AgCu8 (P-31m), +1% uniaxial strain along [1-100]; WC (remark: doubtful: the k-mesh, or the interpolation on it, may be too coarse); density of states within about 0.2 eV of the Fermi energy 0.272 states/eV per atom
TiCr5In2 (P-4m2); PBEsol; density of states within about 0.2 eV of the Fermi energy 0.781 states/eV per atom
Ti3Pd5 (P4/mmm); optB88-vdW; density of states within about 0.2 eV of the Fermi energy 0.700 states/eV per atom
IrCu8 (I4/mmm); GAM; density of states within about 0.2 eV of the Fermi energy 0.429 states/eV per atom
Nb3Pt3Ge2Si (P-62m); rVV10; density of states within about 0.2 eV of the Fermi energy 0.780 states/eV per atom
Hf2CS MAX phase (P6_3/mmc); WC; density of states within about 0.2 eV of the Fermi energy 0.174 states/eV per atom
HfZr2C2 (P3m1); LDA; density of states within about 0.2 eV of the Fermi energy 0.258 states/eV per atom
Rh2CoAl3 (P4/mmm); LDA (VWN); density of states within about 0.2 eV of the Fermi energy 0.336 states/eV per atom
tetracobalt nitride (Pm-3m), -1% strain applied along the [001] axis; SCAN; density of states within about 0.2 eV of the Fermi energy 0.962 states/eV per atom; degree of spin polarisation around EF -77.95 %; maximum local spin moment 2.048 μB; vs experimental value: Co4N (Pm-3m): ordered moment 1.48 μB (film, for Co, 300 K, XMCD)
Ti3Nb3Ge4 (Amm2), under biaxial strain of +2% in the (001) plane; LAK; density of states within about 0.2 eV of the Fermi energy 0.348 states/eV per atom
Pd4In (Imma); r2SCAN+rVV10; density of states within about 0.2 eV of the Fermi energy 0.647 states/eV per atom
LaAu2Li2 (I4/mmm), under biaxial strain of -0.8% in the (001) plane; r2SCAN; density of states within about 0.2 eV of the Fermi energy 0.457 states/eV per atom; strain energy 0.846 meV atom⁻¹; average of the two in-plane principal stresses (tension taken as positive) -0.716 GPa
Ni2AgCu5 (C2/m); HSE06; density of states within about 0.2 eV of the Fermi energy 0.243 states/eV per atom; degree of spin polarisation around EF -15.51 %; maximum local spin moment 0.875 μB
BaSrAgCuO4 (Pmmm), +3.6% [100]/[001] shear strain; LDA; density of states within about 0.2 eV of the Fermi energy 0.216 states/eV per atom
IrCu3 (C2/m); rMS-RPBEl; density of states within about 0.2 eV of the Fermi energy 0.666 states/eV per atom; average electron speed at the Fermi level 3.960 10⁵ m/s
WInOBr4 (C2/m); LDA (remark: doubtful: the average over energy may be far from the value at the Fermi level itself, and can even change the other way); density of states within about 0.2 eV of the Fermi energy 0.710 states/eV per atom